Crystal & Space group & Case & Method & Result & lab value \\
\hline
fluorite HfO2 & - & - & SevenNet-0 (machine-learned potential) & polycrystalline longitudinal sound velocity 5.958 km/s; isotropic aggregate VS 3.143 km/s; Debye temperature (elastic) 472.0 K & HfO2 (P21/c): Debye temperature 484 K (polycrystal, from elastic constants, from sonic-resonance elastic moduli) \\
Mn2Fe2PtNi5 & P4mm & +1% uniaxial strain along [001] & PBE & a-axis lattice constant 2.644 Å; lattice constant c 17.48 Å; density 9.653 g/cm3; average nearest-neighbor distance ⟨dNN⟩ 2.537 Å; minimum distance from Pt to its nearest neighbors 2.644 Å; d_max from Pt to its first coordination shell 2.672 Å & - \\